Computed values

Experiment gives CrSi2 (P6422) a volume of 12.02 Å³/atom (diffraction). Within DFT-HSE06, CrSi2 in P4/mmm, No. 123 (remark: not the ground state) is found to have a volume of 13 Å^3/atom.
SnHgCu2Te4 in I-42m, No. 121 (under biaxial strain of +0.75% in the (001) plane) was studied in DFT (LDA), where its volume equals 29 Å^3/atom.